AuCu3-type In3Yb / PBE0 / lattice parameter a 4.670 Å; vs lab value: a = 4.616 Å (ordered Cu3Au type)
tetragonal Heusler SnFeRh2 / r²SCANh / atomic volume 14.8 A^3/atom
ZnErCsSe3 (#63) / DFT (PBE) / formation energy from the elements -1.42 eV per atom
LiCa3OsO6 (R-3c) / r²SCAN0 / spin magnetic moment μ_S on the osmium atom 1.42 μ_B; vs lab value: ordered moment = 2.2 μB (for Os, neutron powder diffraction)
chromium germanium carbide MAX phase / PBE+D3 / atomic volume 10.9 A^3/atom
Cu2Sc (#139) / B3LYP / formation energy from the elements -0.32 eV per atom
tetragonal barium tungstate / SCAN / lattice parameter a 5.627 Å / unit-cell parameter c 12.650 Å; vs lab value: a = 5.6, c = 12.639 Å (H0_4 type, tetragonal, X-ray diffraction)
CdCl2 (cadmium(II) chloride) (#166), on the r2SCAN+rVV10 structure / G0W0@r²SCAN / calculated minimum direct band gap 6.13 eV; vs lab value: band gap = 6.4 eV (single crystal, near-normal-incidence reflectance)
galena (lead(II) sulfide) (#225) / HSEsol / formation energy from the elements -0.56 eV per atom; vs lab value: formation enthalpy = -0.5203 eV/atom (298 K)
alpha-gallium trifluoride / PBE+D3 / lattice parameter a 5.003 Å / unit-cell parameter c 13.261 Å; vs lab value: a = 5.012, c = 12.99 Å (293 K, diffraction)
chalcopyrite ZnSiAs2 (I-42d) / DFT (PBEsol) / atomic volume 21.3 A^3/atom
ilmenite-type magnesium metatitanate / BEEF-vdW (remark: without LO-TO splitting) / top zone-centre optical mode 689 cm^-1; vs lab value: highest zone-centre phonon = 714 cm⁻¹ (powder, 293 K, Raman spectroscopy)